Relaxed structures from a DFT study of Au on Nb's site in Nb2O5 (C2/c)

They can include metastable forms and reference structures, such as a clean host or a free molecule. Learned potentials proposed many of the starting structures, and made any amorphous part.

A periodic cell (AuNb19O50, charge +1, net moment 1 μB), relaxed in DD-RSH-CAM with forces of up to 0.22 eV/Å left:
70
Lattice="6.3972 -7.3394 0.0298 -7.8231 -2.4465 5.3619 -4.9713 -7.3394 -5.4214" pbc="T T T"
Nb -0.643 -13.511 -4.053
Nb -3.497 -11.041 -4.078
O -5.281 -6.824 -4.037
Au -3.45 -6.133 -3.799
O -1.71 -14.995 -3.381
O -1.73 -10.105 -3.366
O 2.163 -11.975 -2.798
O -4.218 -9.538 -2.802
O -0.738 -12.47 -2.609
O -7.16 -10.041 -2.631
O -0.768 -7.578 -2.581
O -3.234 -11.889 -2.058
O 3.159 -9.473 -2.002
O -3.259 -6.967 -2.024
Nb -4.182 -13.356 -1.376
Nb -1.408 -10.958 -1.402
Nb -7.853 -8.558 -1.415
O -6.056 -7.949 -1.361
O -6.015 -12.876 -1.334
Nb 2.187 -10.973 -1.277
O 0.386 -10.376 -1.33
Nb -4.275 -8.595 -1.327
Nb -1.368 -6.07 -1.336
Nb 2.214 -6.092 -1.3
O 0.401 -5.464 -1.316
O -2.537 -14.392 -0.668
O -8.837 -11.907 -0.691
O -2.439 -9.467 -0.709
O -2.429 -4.569 -0.693
O 3.977 -7.016 -0.644
O -5.009 -15.106 -0.174
O -4.931 -10.064 -0.124
O 1.489 -7.58 -0.079
O -4.913 -5.147 -0.111
O 1.476 -2.694 -0.101
O -7.825 -14.441 0.071
O -1.501 -11.994 0.06
O -7.87 -9.527 0.063
O -1.466 -7.087 0.094
O -1.461 -2.199 0.085
O -3.947 -2.776 0.63
O -3.992 -12.589 0.655
O -10.367 -10.109 0.651
O -3.947 -7.661 0.655
O 2.48 -5.201 0.698
Nb -8.539 -6.118 1.247
O -6.764 -11.615 1.339
Nb -8.576 -11.007 1.306
O -0.345 -9.177 1.341
Nb -2.161 -8.598 1.334
O -6.753 -6.733 1.307
Nb -2.139 -3.704 1.325
Nb -4.963 -11.05 1.363
Nb 1.451 -8.571 1.382
Nb -4.935 -6.139 1.355
O -0.343 -4.3 1.353
O -3.161 -10.118 1.996
O -9.539 -7.71 1.983
O -3.14 -5.212 2.008
O -5.616 -9.538 2.597
O 0.772 -7.08 2.623
O -5.622 -4.644 2.593
O -8.598 -5.164 2.732
O -2.184 -7.592 2.781
O -4.665 -2.123 3.347
O -4.636 -7.014 3.369
Nb -2.866 -10.993 4.017
O -1.074 -10.393 4.001
Nb -2.87 -6.088 4.041
Nb -5.678 -3.626 4.044

A periodic cell (AuNb19O50), relaxed in DD-RSH-CAM with forces of up to 0.21 eV/Å left:
70
Lattice="6.3972 -7.3394 0.0298 -7.8231 -2.4465 5.3619 -4.9713 -7.3394 -5.4214" pbc="T T T"
Nb -0.628 -13.509 -4.072
O -5.259 -6.782 -4.092
Nb -3.508 -11.08 -4.037
Au -3.427 -6.082 -3.851
O -1.695 -15.008 -3.401
O -1.735 -10.109 -3.367
O 2.175 -11.951 -2.821
O -4.219 -9.56 -2.788
O -0.725 -12.492 -2.618
O -7.147 -10.046 -2.65
O -0.772 -7.581 -2.589
O -3.22 -11.948 -1.998
O 3.147 -9.464 -1.998
O -3.259 -6.973 -2.049
O -6.058 -12.809 -1.38
Nb -1.499 -11.025 -1.401
O 0.35 -10.416 -1.36
Nb -7.848 -8.548 -1.404
O -6.036 -7.95 -1.376
Nb -4.292 -13.545 -1.259
Nb 2.138 -10.96 -1.293
Nb -4.257 -8.574 -1.339
Nb -1.396 -6.074 -1.344
Nb 2.201 -6.086 -1.302
O 0.384 -5.477 -1.324
O -2.401 -14.362 -0.669
O -8.846 -11.897 -0.692
O -2.444 -9.471 -0.696
O 3.972 -7.014 -0.655
O -2.436 -4.579 -0.707
O -4.94 -14.948 -0.162
O -4.929 -10.043 -0.11
O 1.485 -7.596 -0.091
O -4.918 -5.148 -0.116
O 1.484 -2.704 -0.054
O -7.857 -14.422 0.059
O -1.463 -11.97 0.118
O -7.855 -9.534 0.063
O -1.472 -7.09 0.09
O -1.468 -2.196 0.086
O -10.353 -10.09 0.635
O -3.955 -2.783 0.621
O -3.957 -12.557 0.682
O -3.947 -7.656 0.658
O 2.466 -5.222 0.696
O -6.766 -11.617 1.334
Nb -8.584 -11.019 1.304
O -0.343 -9.176 1.35
Nb -2.154 -8.604 1.331
O -6.739 -6.738 1.331
Nb -8.518 -6.109 1.255
O -0.356 -4.312 1.334
Nb -2.149 -3.702 1.314
Nb -4.965 -11.044 1.357
Nb 1.46 -8.558 1.39
Nb -4.929 -6.136 1.356
O -3.154 -10.115 2.005
O -9.52 -7.695 1.966
O -3.158 -5.213 2.006
O -5.619 -9.532 2.595
O 0.78 -7.104 2.616
O -5.627 -4.645 2.612
O -2.187 -7.587 2.775
O -8.59 -5.166 2.753
O -4.653 -7.016 3.361
O -4.648 -2.135 3.351
Nb -2.871 -10.994 4.013
O -1.078 -10.396 4.015
Nb -2.871 -6.07 4.028
Nb -5.676 -3.623 4.065

A periodic cell (AuNb19O50, charge -1, net moment 1 μB), relaxed in DD-RSH-CAM with forces of up to 0.24 eV/Å left:
70
Lattice="6.3972 -7.3394 0.0298 -7.8231 -2.4465 5.3619 -4.9713 -7.3394 -5.4214" pbc="T T T"
Nb -0.643 -13.509 -4.069
O -5.31 -6.782 -4.098
Nb -3.512 -11.094 -4.029
Au -3.459 -6.077 -3.871
O -1.7 -15.01 -3.389
O -1.734 -10.135 -3.372
O 2.076 -11.8 -2.766
O -4.214 -9.549 -2.795
O -0.726 -12.487 -2.601
O -7.13 -10.052 -2.633
O -0.787 -7.583 -2.61
O -3.277 -6.964 -2.055
O -3.229 -11.944 -2.001
O 3.163 -9.415 -1.988
O -6.048 -12.802 -1.386
Nb -1.497 -11.033 -1.399
Nb -7.838 -8.551 -1.399
O -6.028 -7.943 -1.377
Nb -1.422 -6.066 -1.367
Nb -4.297 -13.555 -1.253
Nb 2.112 -10.911 -1.268
O 0.304 -10.356 -1.301
Nb -4.247 -8.566 -1.339
Nb 2.187 -6.089 -1.305
O 0.37 -5.483 -1.339
O -2.394 -14.365 -0.666
O -8.801 -11.946 -0.736
O -2.448 -9.462 -0.698
O 3.971 -7.012 -0.656
O -2.445 -4.565 -0.707
O -4.929 -14.949 -0.189
O -4.917 -10.034 -0.102
O 1.486 -7.603 -0.096
O -4.928 -5.123 -0.102
O 1.483 -2.752 -0.07
O -7.853 -14.436 0.063
O -1.47 -11.972 0.122
O -7.822 -9.535 0.062
O -1.476 -7.084 0.068
O -1.462 -2.193 0.09
O -10.236 -10.264 0.541
O -3.956 -12.564 0.686
O -3.944 -7.646 0.655
O 2.449 -5.234 0.691
O -3.939 -2.752 0.697
O -6.743 -11.63 1.31
Nb -8.601 -11.041 1.292
Nb -2.156 -8.608 1.311
O -6.741 -6.744 1.328
Nb -8.526 -6.116 1.269
O -0.36 -4.313 1.337
Nb -2.154 -3.701 1.324
Nb -4.971 -11.05 1.36
O -0.347 -9.174 1.354
Nb 1.459 -8.546 1.404
Nb -4.94 -6.124 1.36
O -3.137 -10.106 2.007
O -9.524 -7.667 1.965
O -3.138 -5.223 1.995
O -5.627 -9.532 2.59
O 0.782 -7.094 2.604
O -5.598 -4.674 2.615
O -2.173 -7.593 2.762
O -8.583 -5.157 2.76
O -4.65 -7.038 3.357
O -4.644 -2.137 3.364
Nb -2.87 -10.988 4.018
Nb -2.85 -6.097 4.018
O -7.456 -3.065 3.995
Nb -5.659 -3.634 4.084

A periodic cell (AuNb19O50, charge -2), relaxed in DD-RSH-CAM with forces of up to 0.15 eV/Å left:
70
Lattice="6.3972 -7.3394 0.0298 -7.8231 -2.4465 5.3619 -4.9713 -7.3394 -5.4214" pbc="T T T"
Nb -0.741 -13.531 -4.1
O -5.696 -7.089 -4.07
Nb -3.556 -11.068 -4.044
Au -3.416 -6.168 -3.899
O -1.763 -10.091 -3.42
O -1.857 -15.027 -3.338
O 2.207 -11.987 -2.844
O -4.257 -9.537 -2.806
O -7.169 -10.006 -2.661
O -0.747 -12.486 -2.584
O -0.77 -7.568 -2.616
O -3.237 -7.006 -2.076
O -3.245 -11.919 -2.027
O 3.149 -9.455 -2.021
Nb -1.493 -11.062 -1.462
O -6.08 -12.8 -1.353
Nb 2.124 -10.976 -1.371
O 0.362 -10.377 -1.435
Nb -4.228 -8.554 -1.354
Nb -7.845 -8.507 -1.406
Nb -1.402 -6.042 -1.371
O -6.046 -7.944 -1.341
Nb 2.173 -6.077 -1.335
O 0.381 -5.479 -1.252
Nb -4.318 -13.588 -1.242
O -2.389 -14.321 -0.65
O -8.848 -11.923 -0.716
O -2.478 -9.441 -0.714
O 3.882 -7.002 -0.693
O -2.442 -4.574 -0.7
O -4.897 -14.965 -0.184
O -4.941 -10.038 -0.121
O 1.45 -7.614 -0.104
O -4.911 -5.119 -0.149
O 1.431 -2.695 -0.071
O -7.866 -9.532 0.042
O -7.876 -14.451 0.053
O -1.41 -11.869 0.095
O -1.485 -7.088 0.076
O -1.501 -2.2 0.054
O -10.308 -10.159 0.586
O -3.963 -7.628 0.64
O 2.34 -5.203 0.649
O -3.978 -2.769 0.627
O -3.945 -12.539 0.686
O -6.764 -11.628 1.297
Nb -8.595 -11.013 1.281
Nb -4.976 -11.029 1.347
Nb -2.165 -8.583 1.29
O -6.693 -6.676 1.3
Nb -4.928 -6.096 1.338
Nb -8.511 -6.048 1.295
O -0.406 -4.287 1.341
Nb -2.193 -3.67 1.304
O -0.386 -9.194 1.357
Nb 1.435 -8.563 1.382
O -3.202 -10.057 2.002
O -3.159 -5.189 2.01
O -9.162 -7.481 2.169
O -5.687 -9.525 2.559
O 0.705 -7.092 2.606
O -5.628 -4.625 2.607
O -8.532 -4.967 2.736
O -2.201 -7.566 2.753
O -4.673 -7.016 3.341
O -4.685 -2.135 3.373
Nb -2.861 -10.956 4.011
Nb -2.874 -6.086 4.027
O -1.081 -10.312 4.069
Nb -5.694 -3.608 4.079

A periodic cell (AuNb19O50, charge -3, net moment 1 μB), relaxed in DD-RSH-CAM with forces of up to 0.13 eV/Å left:
70
Lattice="6.3972 -7.3394 0.0298 -7.8231 -2.4465 5.3619 -4.9713 -7.3394 -5.4214" pbc="T T T"
Nb -0.736 -13.51 -4.104
O -5.691 -7.087 -4.092
Nb -3.551 -11.063 -4.039
Au -3.499 -6.196 -3.956
O -1.736 -10.102 -3.436
O -1.838 -15.016 -3.342
O 2.13 -11.876 -2.798
O -4.226 -9.513 -2.82
O -0.722 -12.482 -2.582
O -7.156 -10.006 -2.65
O -0.789 -7.574 -2.623
O -3.215 -11.862 -2.073
O 3.159 -9.417 -2.019
O -3.239 -7.022 -1.935
Nb -1.487 -11.047 -1.455
O -6.084 -12.742 -1.4
O 0.331 -10.326 -1.387
Nb -7.841 -8.5 -1.411
Nb -1.456 -6.06 -1.374
Nb -4.337 -13.572 -1.278
Nb 2.107 -10.941 -1.341
Nb -4.226 -8.542 -1.344
O -6.046 -7.927 -1.345
Nb 2.151 -6.073 -1.339
O 0.358 -5.498 -1.284
O -8.812 -11.949 -0.767
O -2.399 -14.318 -0.667
O -2.462 -9.438 -0.696
O 3.89 -6.998 -0.702
O -2.45 -4.561 -0.692
O -4.94 -14.931 -0.338
O -4.926 -10.033 -0.109
O 1.461 -7.625 -0.127
O -4.923 -5.108 -0.13
O 1.443 -2.714 -0.091
O -7.844 -9.52 0.037
O -7.856 -14.45 0.052
O -1.429 -11.891 0.089
O -1.46 -7.07 0.102
O -1.498 -2.199 0.053
O -10.233 -10.271 0.511
O 2.348 -5.209 0.642
O -3.957 -12.549 0.665
O -3.963 -7.634 0.671
O -3.962 -2.745 0.683
O -6.747 -11.637 1.274
Nb -8.604 -11.016 1.266
Nb -2.16 -8.589 1.284
O -6.716 -6.693 1.299
Nb -8.541 -6.072 1.291
Nb -4.949 -6.101 1.346
O -0.399 -4.274 1.337
Nb -2.198 -3.668 1.311
Nb -4.982 -11.039 1.353
O -0.379 -9.194 1.367
Nb 1.432 -8.531 1.391
O -3.18 -10.061 2.003
O -3.146 -5.2 1.995
O -9.234 -7.503 2.144
O -5.685 -9.522 2.55
O 0.729 -7.031 2.524
O -5.61 -4.646 2.599
O -8.549 -4.992 2.729
O -2.189 -7.575 2.754
O -4.677 -7.024 3.339
O -4.686 -2.121 3.37
Nb -2.869 -10.952 4.01
Nb -2.851 -6.094 4.009
O -1.073 -10.333 4.055
Nb -5.68 -3.614 4.081

A periodic cell (AuNb19O50, charge -4), relaxed in DD-RSH-CAM with forces of up to 0.11 eV/Å left:
70
Lattice="6.3972 -7.3394 0.0298 -7.8231 -2.4465 5.3619 -4.9713 -7.3394 -5.4214" pbc="T T T"
Au -4.342 -6.301 -4.549
Nb -0.672 -13.504 -4.088
Nb -3.516 -11.061 -4.027
O -5.784 -7.338 -3.695
O -1.722 -10.109 -3.436
O -1.845 -14.995 -3.317
O 2.136 -11.766 -2.766
O -4.189 -9.516 -2.802
O -0.721 -12.463 -2.616
O -7.122 -9.992 -2.633
O -0.798 -7.587 -2.609
O -3.183 -11.844 -2.067
O 3.183 -9.386 -2.007
O -3.236 -7.029 -1.824
O -6.065 -12.743 -1.398
Nb -1.466 -11.005 -1.408
Nb -7.808 -8.478 -1.405
Nb -1.551 -6.095 -1.408
Nb -4.299 -13.499 -1.316
Nb 2.121 -10.944 -1.301
O 0.32 -10.308 -1.343
Nb -4.218 -8.53 -1.329
Nb 2.115 -6.069 -1.303
O 0.353 -5.525 -1.321
O -6.033 -7.927 -1.209
O -8.777 -11.947 -0.806
O -2.333 -14.287 -0.693
O -2.438 -9.431 -0.676
O -2.445 -4.546 -0.674
O 3.982 -7.005 -0.648
O -4.78 -14.869 -0.365
O -4.899 -10.033 -0.097
O 1.506 -7.636 -0.135
O -4.925 -5.12 -0.111
O 1.468 -2.753 -0.104
O -7.852 -9.507 0.044
O -7.888 -14.415 0.057
O -1.425 -11.91 0.091
O -1.433 -7.045 0.118
O -1.467 -2.209 0.051
O -10.198 -10.338 0.468
O -3.94 -12.527 0.666
O -3.945 -7.641 0.723
O 2.374 -5.24 0.669
O -3.929 -2.725 0.748
O -6.736 -11.622 1.265
Nb -8.625 -10.992 1.255
Nb -2.143 -8.57 1.3
O -6.737 -6.72 1.324
Nb -8.59 -6.142 1.292
Nb -2.174 -3.668 1.331
Nb -4.986 -11.035 1.366
O -0.359 -9.18 1.371
Nb 1.454 -8.514 1.415
Nb -4.979 -6.114 1.369
O -0.369 -4.264 1.363
O -3.142 -10.057 2.005
O -3.112 -5.204 1.99
O -9.335 -7.557 2.103
O 0.735 -6.988 2.489
O -5.648 -9.525 2.58
O -5.573 -4.669 2.593
O -8.556 -5.056 2.724
O -2.154 -7.582 2.788
O -4.669 -7.032 3.357
O -4.689 -2.109 3.367
Nb -2.885 -10.988 3.986
O -1.058 -10.395 3.995
Nb -2.85 -6.09 3.994
Nb -5.656 -3.61 4.082

A periodic cell (AuNb19O50, charge -2, net moment 2 μB), relaxed in DD-RSH-CAM with forces of up to 0.24 eV/Å left:
70
Lattice="6.3972 -7.3394 0.0298 -7.8231 -2.4465 5.3619 -4.9713 -7.3394 -5.4214" pbc="T T T"
Nb -0.684 -13.511 -4.086
O -5.45 -6.872 -4.111
Nb -3.528 -11.073 -4.033
Au -3.479 -6.137 -3.909
O -1.743 -15.024 -3.385
O -1.731 -10.112 -3.407
O 2.112 -11.877 -2.776
O -4.212 -9.528 -2.809
O -0.73 -12.484 -2.603
O -7.145 -10.036 -2.642
O -0.784 -7.584 -2.612
O -3.211 -11.885 -2.049
O 3.158 -9.432 -2.002
O -3.238 -7.029 -1.914
O -6.073 -12.753 -1.412
Nb -1.503 -11.044 -1.415
Nb -7.836 -8.527 -1.408
O -6.036 -7.936 -1.362
Nb -1.443 -6.078 -1.354
Nb -4.325 -13.562 -1.288
Nb 2.106 -10.942 -1.302
O 0.323 -10.36 -1.342
Nb -4.236 -8.561 -1.332
Nb 2.165 -6.083 -1.323
O 0.363 -5.492 -1.329
O -8.814 -11.934 -0.751
O -2.397 -14.345 -0.681
O -2.447 -9.459 -0.68
O 3.938 -7.01 -0.679
O -2.442 -4.567 -0.695
O -4.936 -14.928 -0.329
O -4.919 -10.043 -0.097
O 1.478 -7.62 -0.123
O -4.924 -5.131 -0.112
O 1.47 -2.726 -0.08
O -7.836 -9.526 0.049
O -7.861 -14.43 0.054
O -1.461 -11.954 0.104
O -1.454 -7.076 0.108
O -1.479 -2.191 0.078
O -10.251 -10.243 0.535
O -3.96 -12.569 0.671
O -3.954 -7.654 0.689
O 2.406 -5.218 0.659
O -3.948 -2.759 0.68
O -6.751 -11.635 1.295
Nb -8.605 -11.024 1.279
Nb -2.156 -8.606 1.31
O -6.739 -6.732 1.322
Nb -8.546 -6.12 1.285
O -0.374 -4.291 1.33
Nb -2.174 -3.692 1.318
Nb -4.978 -11.058 1.36
O -0.355 -9.187 1.363
Nb 1.447 -8.54 1.391
Nb -4.952 -6.127 1.358
O -3.152 -10.101 2.009
O -9.428 -7.618 2.025
O -3.148 -5.216 1.995
O 0.781 -7.046 2.528
O -5.644 -9.532 2.572
O -5.607 -4.662 2.607
O -2.18 -7.591 2.769
O -8.575 -5.111 2.751
O -4.665 -7.028 3.35
O -4.663 -2.126 3.358
Nb -2.874 -10.977 4.012
O -1.071 -10.381 4.027
Nb -2.85 -6.084 4.011
Nb -5.67 -3.621 4.079

A periodic cell (AuNb19O50, charge +2, net moment 2 μB), relaxed in DD-RSH-CAM:
70
Lattice="6.3972 -7.3394 0.0298 -7.8231 -2.4465 5.3619 -4.9713 -7.3394 -5.4214" pbc="T T T"
Nb -3.434 -11.02 -4.083
Nb -0.652 -13.622 -3.997
O -5.322 -6.903 -3.961
Au -3.495 -6.188 -3.742
O -1.711 -15.001 -3.304
O -1.723 -10.098 -3.346
O -4.187 -9.552 -2.801
O 2.153 -12.047 -2.699
O -0.704 -12.447 -2.642
O -7.139 -10.015 -2.633
O -0.75 -7.57 -2.547
O -3.232 -11.927 -2.097
O 3.164 -9.48 -1.995
O -3.192 -7.073 -1.754
O -6.049 -12.676 -1.5
Nb -4.208 -13.314 -1.405
Nb -1.367 -10.982 -1.379
Nb -7.861 -8.558 -1.372
O 0.396 -10.373 -1.273
Nb -4.277 -8.652 -1.286
O -6.072 -7.967 -1.319
Nb -1.365 -6.072 -1.285
Nb 2.231 -6.063 -1.272
O 0.43 -5.462 -1.289
Nb 2.196 -11 -1.24
O -8.786 -11.953 -0.703
O -2.427 -9.513 -0.665
O -2.649 -14.433 -0.645
O 4.055 -6.958 -0.62
O -2.403 -4.545 -0.649
O -5.859 -14.742 -0.132
O -4.928 -10.096 -0.079
O -4.926 -5.16 -0.064
O 1.501 -2.688 -0.116
O -7.103 -14.53 -0.049
O -1.537 -12.056 0.039
O 1.548 -7.536 -0.013
O -7.871 -9.544 0.09
O -1.425 -2.133 0.079
O -1.418 -7.073 0.158
O -4.063 -12.657 0.646
O -10.354 -10.132 0.628
O -3.927 -2.757 0.649
O -3.964 -7.69 0.715
O 2.655 -5.132 0.653
Nb -2.032 -3.549 1.249
Nb -8.624 -10.966 1.334
O -0.348 -9.211 1.327
Nb -2.178 -8.599 1.324
O -6.822 -6.796 1.282
Nb -8.635 -6.158 1.263
O -0.284 -4.266 1.319
O -6.788 -11.631 1.358
Nb -5.027 -11.082 1.416
Nb 1.412 -8.602 1.4
Nb -5.054 -6.203 1.353
O -3.154 -10.129 2.039
O -9.577 -7.724 2.023
O -3.088 -5.172 1.976
O -5.595 -9.542 2.641
O -5.603 -4.684 2.61
O 0.731 -7.115 2.661
O -8.613 -5.16 2.721
O -2.149 -7.581 2.765
O -4.585 -6.995 3.363
O -4.656 -2.148 3.35
Nb -2.842 -5.848 3.691
Nb -2.855 -10.931 3.948
O -1.065 -10.358 3.982
Nb -5.683 -3.63 4.05
